Simulation summary

compound	space group	system	functional	remark	result	experiment
CH₄N₂Se	Pmc2₁	shear strain of +3.6% between the [100] and [001] directions	EV93	-	electron effective mass 2.57 mₑ	-
LaCuGa	P6₃/mmc	-	PET-OMAD-S (machine-learned potential)	-	formation energy from the elements -0.43 eV atom⁻¹	-
Ta₅CoRu₅Pt	Imm2	-	HSE06 hybrid DFT	-	atomic volume 15.1 Å3/atom	-
ZrCrGaC	P3m1	-	r2SCAN meta-GGA	-	atomic volume 14.4 Å3/atom	-
NiAuPd₃Ga	P6̄m2	-	PBEsol+SOC	-	theoretical band gap 0.00 eV	-
FeNi9Cu2	P4/mmm	+1.2% uniaxial strain along [001]	r2SCAN meta-GGA	-	mean strain normal to the load axis -0.479 %	-
Rh₃VAs₄	Pm	-	r2SCAN meta-GGA	doubtful: two programs disagree under PBEsol	DOS within ~0.2 eV of E_F 0.385 states/eV per atom	-
Fe3CoMnNi	P4mm	+0.8% biaxial strain in the (001) plane	PBEsol+DMFT	-	theoretical band gap 0.00 eV	-
BaMg₂Si₂O₇	C2/c	uniaxial strain ε = -2% along [100]	PET-OMAD-S (machine-learned potential)	-	atomic volume 13.0 Å3/atom	unstrained BaMg2Si2O7 (C2/c): volume = 13.19 Å³/atom (diffraction)
V₅Al	C2/m	in the unit cell of Cr₅Al	r2SCAN meta-GGA	-	⟨d_NN⟩ 2.447 Å; ⟨d_NN⟩ (V site, 14-fold coordination) 2.644 Å	-
KVCl₆	F4̄3m	-	SevenNet-0 (machine-learned potential)	-	atomic volume 30.8 Å3/atom	-
Y₂C₃N₆	C2/m	-	r2SCAN meta-GGA	-	atomic volume 12.7 Å3/atom	-
perovskite-type Mn₄C	-	uniaxial strain ε = +3.6% along [001]	MN15-L	doubtful: the run may have ended in a false, metastable or unconverged electronic or spin state	magnetic moment per atom 2.45 μB/atom	-
Sr₂CoN₂O₈	C2/m	at 8 GPa	HSE06 hybrid DFT	-	magnetic moment per atom 0.08 μB/atom	-
LiCd₃Ta₂Pd₁₈	I4mm	-	r2SCAN meta-GGA	-	atomic volume 15.5 Å3/atom	-
ordered Sr₀.₂₅Ca₀.₇₅O	Pm3̄m	-	DFT (PBEsol)	-	theoretical band gap 3.25 eV	-